Li2Sr2CTe (space group Pmn21), +1.6% uniaxial strain along [100] by DFT (PBE) → directionally averaged hole effective mass (harmonic mean) 0.389 m_e
ferroelectric LiTaO3 (space group R3c) by r2SCAN meta-GGA → heat of formation -2.97 eV atom⁻¹; vs experiment: formation enthalpy -1416 kJ/mol, or -2.935 eV/atom (rhombohedral, powder, 298 K, oxide melt solution calorimetry with thermochemical cycle)